Computed values

compound, symmetry, case, expt., method, remark, result
B3 ZnO, -, under uniaxial strain of +2% in the [001] direction, unstrained ZnO (P63mc): density = 5.606 g/cm³ (bulk), GGA-PBEsol, -, ρ_calc 5.723 g/cm^3; avg. NN distance rNN 1.972 Å; smallest first-neighbour distance of zinc 1.972 Å; first-shell Zn bond distance (max.) 1.972 Å; mean transverse strain ε_trans -0.872 %
Mg3NF3, Pm-3m, "+2.4% biaxial strain in (111), no Poisson relaxation", -, HSE06@PBE, -, calculated smallest direct gap 4.817 eV
BP, P-6m2, -, -, GGA-PBE, doubtful: it includes the strain energy of another functional's geometry, energy difference ΔE with respect to the zincblende phase 1351 meV per atom
TiWCuAl, F-43m, -, -, GGA-PBEsol, -, ρ_calc 9.276 g/cm^3; avg. NN distance rNN 2.656 Å; unit cell dimension a 6.134 Å; average of the 8 shortest interatomic distances from the Cu site 2.656 Å
HfNiGe, F-43m, -3.6% (001) biaxial strain, -, LDA (VWN), -, directional harmonic mean hole mass ⟨1/mh*⟩⁻¹ 0.516 m_e
T2-MgAl2C2, -, under uniaxial strain of -2% in the [11-20] direction, -, GGA-PBEsol, -, "lowest zone-center optical phonon frequency (negative if imaginary) 211.8 cm-1; κl,avg (300 K) 17.92 W/m-K; phonon thermal conductivity κph in the plane normal to c at room temperature 20.18 W/m-K; κL along the c axis at room temperature 13.40 W/m-K; mean κ_lat of the monoisotopic crystal at room temperature 18.40 W/m-K"
GaAl2P2As, I-4m2, -, -, GW (G0W0@PBE), -, calculated bandgap energy 2.13 eV
Nb2C, P-3m1, -, -, GGA-PBEsol, -, average volume per atom 13.8 A^3/atom
MgHgS2, P-4m2, -, -, SevenNet-l3i5 (machine-learned potential), -, bulk modulus B0 46 GPa
TiHfCAs, P4/mmm, -, -, r2SCAN meta-GGA, -, bulk modulus B0 162 GPa
B19 TiPt, Pmma, on the lattice of MoPt, -, GGA-PBEsol, -, D(E) averaged from about 0.2 eV below to about 0.2 eV above EF 0.981 states/eV per atom; average band velocity magnitude at EF 3.362 10⁵ m/s; Drude plasma energy ħω_p averaged over directions 5.073 eV; directionally averaged resistivity–mean free path product 8.474 10⁻¹⁶ Ω m²
wurtzite CdS, P63mc, at 6 GPa, "CdS (F-43m): highest zone-centre phonon = 246 cm⁻¹ (film, 4.1 nm, 100 K, in situ resonant Raman)", GGA-PBEsol, without LO-TO splitting, highest phonon wavenumber at q = 0 (without LO–TO splitting) 334 cm-1
A15 Ti3Hg, Pm-3n, -, -, r2SCAN meta-GGA, -, calculated bandgap energy 0.00 eV
zinc-blende GaP, F-43m, -1% biaxial strain in the (111) plane, "unstrained GaP (zinc blende, F-43m): highest zone-centre phonon = 367 cm⁻¹ (Raman spectroscopy)", GGA-PBEsol, without LO-TO splitting, highest phonon wavenumber at q = 0 (without LO–TO splitting) 365 cm-1
ordered Hf0.5Zr0.25Ti0.25N, I4/mmm, -, -, PET-OMat-S (machine-learned potential), -, elastic stiffness c44 107.9 GPa; Poisson's ratio (Voigt–Reuss–Hill average) 0.271; isotropic aggregate VP 6.553 km/s; polycrystalline transverse sound velocity 3.674 km/s; elastic Debye temperature θD 541.8 K
ZrWAlC, P-6m2, -, -, PET-OMAD-S (machine-learned potential), -, average volume per atom 14.7 A^3/atom
TaWSi, P3m1, -, -, r2SCAN meta-GGA, -, calculated bandgap energy 0.00 eV
Ca2N, R-3m, -1.5% (0001) biaxial strain, unstrained Ca2N (R-3m): a = 3.62 Å, GGA-PBEsol, -, unit cell dimension a 3.504 Å; unit cell dimension c 19.09 Å; ρ_calc 2.311 g/cm^3; avg. NN distance rNN 2.381 Å; smallest first-neighbour distance of calcium 2.381 Å; first-shell Ca bond distance (max.) 2.381 Å
rhombohedral Al4C3, R-3m, +1% biaxial strain in the (0001) plane, -, GGA-PBE, -, E(ε) − E(0) 2.933 meV per atom; mean biaxial stress (tension positive) 3.996 GPa
AlSb, F-43m, +3% (001) biaxial strain, unstrained AlSb (F-43m): volume = 28.86 Å³/atom (diffraction), GGA-PBEsol, -, average volume per atom 30.0 A^3/atom
CoIr2Al3, P-3m1, -, -, GGA-PBEsol, -, E_f -0.84 eV/atom
ilmenite-type MgGeO3, -, 4 GPa, -, GLLB-SC, -, directional harmonic mean hole mass ⟨1/mh*⟩⁻¹ 2.477 m_e
AlBNP, P3m1, under uniaxial strain of -1% in the [11-20] direction, -, PBEsol on HSE06 bands + spin-orbit coupling, -, "direction-averaged μe at room temperature 359.0 cm²/Vs; μe along the stress axis at room temperature 294.8 cm²/Vs; average electron mobility perpendicular to the stress at room temperature 391.1 cm²/Vs; 300 K hole mobility μp, avg. over crystal directions 252.5 cm²/Vs; μh along the stress axis at room temperature 493.2 cm²/Vs; 300 K mobility of holes averaged over directions perpendicular to the stress 132.2 cm²/Vs"
D022 VAl3, I4/mmm, +1% biaxial strain in the (001) plane, -, MACE-MPA-0 (machine-learned potential), -, E(ε) − E(0) 2.371 meV per atom; mean biaxial stress (tension positive) 2.612 GPa